Simulation summary

Task: estimate the rev-vdW-DF2 result for MnO4 (P2/m) (no spin).
Answer: lattice constant a 4.521 Å, lattice constant b 2.595 Å, lattice constant c 4.577 Å, density 3.865 g/cm³ and mean distance to the nearest neighbour 1.602 Å

Q: What does DFT-r2SCAN give for monoclinic In$_2$Sc$_2$P$_3$F$_3$ (C2)?
A: The lattice constant a is 11.66 Å, the lattice constant b is 5.936 Å, the lattice constant c is 6.816 Å, the density is 3.830 g/cm³, the mean distance to the nearest neighbour is 2.265 Å and the β of the conventional cell is 120.4 °.

When PdSe2 (distorted pyrite-type orthorhombic, Pbca) is measured, the density is 6.77 g/cm³.
Q: What does DFT-r2SCAN give for 1T-PdSe$_2$?
A: The lattice constant a is 3.758 Å, the lattice constant c is 5.032 Å, the density is 7.133 g/cm³, the mean distance to the nearest neighbour is 2.527 Å, the shortest distance from Se to its first shell of neighbours is 2.527 Å and the longest distance from Se to its first shell of neighbours is 2.527 Å.

Q: What does DFT-HSE06 give for Cs4RbCuSb2 (R-3m)?
A: The lattice constant a is 6.474 Å, the lattice constant c is 29.65 Å, the density is 4.278 g/cm³, the mean distance to the nearest neighbour is 3.368 Å, the shortest distance from Sb to its first shell of neighbours is 2.519 Å and the longest distance from Sb to its first shell of neighbours is 2.519 Å.

Task: estimate the DFT-r2SCAN result for monoclinic CuLa$_4$O$_7$ (C2/m).
Answer: lattice constant a 13.34 Å, lattice constant b 4.050 Å, lattice constant c 9.205 Å, density 6.685 g/cm³, mean distance to the nearest neighbour 2.200 Å and β of the conventional cell 133.1 °

Task: estimate the DFT-r2SCAN result for cubic Hf$_4$BC$_3$ (Pm$\bar{3}$m) (uniaxial strain ∥ [111]: +2.4%).
Answer: lattice constant a 4.698 Å, density 12.19 g/cm³, mean distance to the nearest neighbour 2.349 Å, shortest distance from Hf to its first shell of neighbours 2.349 Å, longest distance from Hf to its first shell of neighbours 2.349 Å and mean transverse strain -0.510 %

Q: What does DFT-HSE06 give for orthorhombic PtLa$_4$O$_8$ (Cmmm) (under 3 GPa pressure)?
A: The lattice constant a is 5.460 Å, the lattice constant b is 12.55 Å, the lattice constant c is 5.338 Å, the density is 7.979 g/cm³, the mean distance to the nearest neighbour is 2.122 Å and the shortest distance from O to its first shell of neighbours is 1.954 Å.

Task: estimate the r2SCAN+D3(BJ) result for Hf₃SSeTe₄ (P3m1, #156).
Answer: lattice constant a 3.869 Å, lattice constant c 19.66 Å, density 7.538 g/cm³, mean distance to the nearest neighbour 2.755 Å, shortest distance from S to its first shell of neighbours 2.557 Å and longest distance from S to its first shell of neighbours 2.557 Å

Q: What does r2SCAN+D3(BJ) give for rhombohedral Ga$_3$InS$_4$ (R3m)?
A: The lattice constant a is 3.651 Å, the lattice constant c is 47.11 Å, the density is 4.143 g/cm³, the mean distance to the nearest neighbour is 2.380 Å, the shortest distance from Ga to its first shell of neighbours is 2.346 Å and the longest distance from Ga to its first shell of neighbours is 2.613 Å.

Task: estimate the DFT-r2SCAN result for monoclinic Ge$_5$Si$_5$C$_2$ (Cm) (uniaxial strain ∥ [010]: +1.6%).
Answer: lattice constant a 19.03 Å, lattice constant b 3.696 Å, lattice constant c 6.408 Å, density 4.110 g/cm³, mean distance to the nearest neighbour 2.146 Å and shortest distance from Si to its first shell of neighbours 1.974 Å

Task: estimate the DFT-r2SCAN result for monoclinic Ti$_4$N$_3$SO (Cm).
Answer: lattice constant a 10.07 Å, lattice constant b 3.000 Å, lattice constant c 7.911 Å, density 4.387 g/cm³, mean distance to the nearest neighbour 2.060 Å and β of the conventional cell 116.9 °

Measurements on ZrSi2 (Cmcm) find a = 3.697, b = 14.74, c = 3.666 Å (powder, Debye-Scherrer X-ray diffraction, on the paper's own axes). Measurements on unstrained ZrSi2 (Cmcm) find a density of 4.9 g/cm³ (theoretical density).
Q: What does DFT-r2SCAN give for ZrSi2 (Cmcm) (-1% biaxial strain in the (010) plane)?
A: The lattice constant a is 3.651 Å, the lattice constant b is 14.99 Å, the lattice constant c is 3.628 Å, the density is 4.931 g/cm³, the mean distance to the nearest neighbour is 2.551 Å and the shortest distance from Si to its first shell of neighbours is 2.374 Å.

Measurements on TeBi2 (P-3m1) at ambient pressure find a = 4.468 Å (powder XRD).
Q: What does r2SCAN+D3(BJ) give for TeBi2 (P-3m1) (at 1 GPa)?
A: The lattice constant a is 4.440 Å, the lattice constant c is 17.95 Å, the density is 8.866 g/cm³, the mean distance to the nearest neighbour is 3.076 Å and the mean distance from the Bi site to its first shell of neighbours is 3.098 Å.

Task: estimate the DFT-PBEsol result for tetragonal Sc$_5$CN$_4$ (I4/m).
Answer: lattice constant a 7.139 Å, lattice constant c 4.485 Å, density 4.254 g/cm³ and mean distance to the nearest neighbour 2.218 Å

Task: estimate the r2SCAN+D3(BJ) result for trigonal Pt$_3$SnTe$_8$ (P$\bar{3}$m1).
Answer: lattice constant a 4.069 Å, lattice constant c 21.87 Å, density 9.134 g/cm³, mean distance to the nearest neighbour 2.770 Å, shortest distance from Te to its first shell of neighbours 2.696 Å and longest distance from Te to its first shell of neighbours 3.468 Å

Q: What does DFT-PBEsol give for orthorhombic SnNi$_2$Co$_2$U (Imm2)?
A: The lattice constant a is 4.797 Å, the lattice constant b is 4.950 Å, the lattice constant c is 6.898 Å, the density is 12.00 g/cm³ and the mean distance to the nearest neighbour is 2.544 Å.

Task: estimate the DFT-r2SCAN result for Ta3Ir2PdGaAlIn (Pm).
Answer: lattice constant a 7.556 Å, lattice constant b 2.928 Å, lattice constant c 7.586 Å, density 14.20 g/cm³, mean distance to the nearest neighbour 2.661 Å and β of the conventional cell 119.8 °

Task: estimate the r2SCAN+D3(BJ) result for monoclinic C$_2$HgN$_2$Se$_2$ (P2$_1$/c).
Answer: lattice constant a 6.115 Å, lattice constant b 4.223 Å, lattice constant c 11.53 Å, density 4.584 g/cm³, mean distance to the nearest neighbour 1.541 Å and β of the conventional cell 91.97 °

Task: estimate the DFT-r2SCAN result for triclinic C$_{14}$H$_{18}$Br$_2$At$_2$N$_2$ (P$\bar{1}$).
Answer: lattice constant a 7.734 Å, lattice constant b 8.406 Å, lattice constant c 8.750 Å, density 2.605 g/cm³, mean distance to the nearest neighbour 1.297 Å and shortest distance from N to its first shell of neighbours 1.352 Å

Q: What does r2SCAN+D3(BJ) give for orthorhombic ZrW$_3$S$_6$Te$_2$ (Imm2) (uniaxial strain ∥ [001]: +2%)?
A: The lattice constant a is 3.323 Å, the lattice constant b is 25.86 Å, the lattice constant c is 5.923 Å, the density is 7.114 g/cm³, the mean distance to the nearest neighbour is 2.482 Å and the shortest distance from Te to its first shell of neighbours is 2.728 Å.

Task: estimate the DFT-r2SCAN result for tetragonal AuNiAg$_2$ (P4/mmm) (under 1.5 GPa pressure).
Answer: lattice constant a 2.820 Å, lattice constant c 7.739 Å, density 12.72 g/cm³, mean distance to the nearest neighbour 2.690 Å, shortest distance from Ag to its first shell of neighbours 2.647 Å and longest distance from Ag to its first shell of neighbours 2.917 Å

Task: estimate the DFT-r2SCAN result for monoclinic In$_4$Ag$_5$Ni (C2/m) (biaxially strained by -1.2% in the (001) plane).
Answer: lattice constant a 17.74 Å, lattice constant b 4.100 Å, lattice constant c 5.641 Å, density 8.660 g/cm³, mean distance to the nearest neighbour 2.685 Å and shortest distance from Ni to its first shell of neighbours 2.575 Å

In the lab, CdTiO3 (Pnma) shows a = 5.422, b = 7.62, c = 5.307 Å (295 K, neutron powder diffraction, on the paper's own axes). In the lab, unstrained CdTiO3 (orthorhombic, Pnma) shows a density of 6.5 g/cm³ (298 K).
Task: estimate the DFT-r2SCAN result for CdTiO3 (Pnma) (-0.8% uniaxial strain along [001]).
Answer: lattice constant a 5.455 Å, lattice constant b 7.654 Å, lattice constant c 5.280 Å, density 6.275 g/cm³, mean distance to the nearest neighbour 2.025 Å and shortest distance from Ti to its first shell of neighbours 1.966 Å

Task: estimate the DFT-r2SCAN result for Mg3Zn3S5Se (P1).
Answer: lattice constant a 6.829 Å, lattice constant b 6.848 Å, lattice constant c 7.500 Å, density 3.259 g/cm³ and mean distance to the nearest neighbour 2.373 Å